Benchmark for Na2Gd2Ti3O10 (I4/mmm)

Lattice constant a
- calculated, PBE+U: 3.831 Å
- experiment: 3.787 Å (powder XRD)

Lattice constant c
- calculated, PBE+U: 28.67 Å
- experiment: 28.278 Å (powder XRD)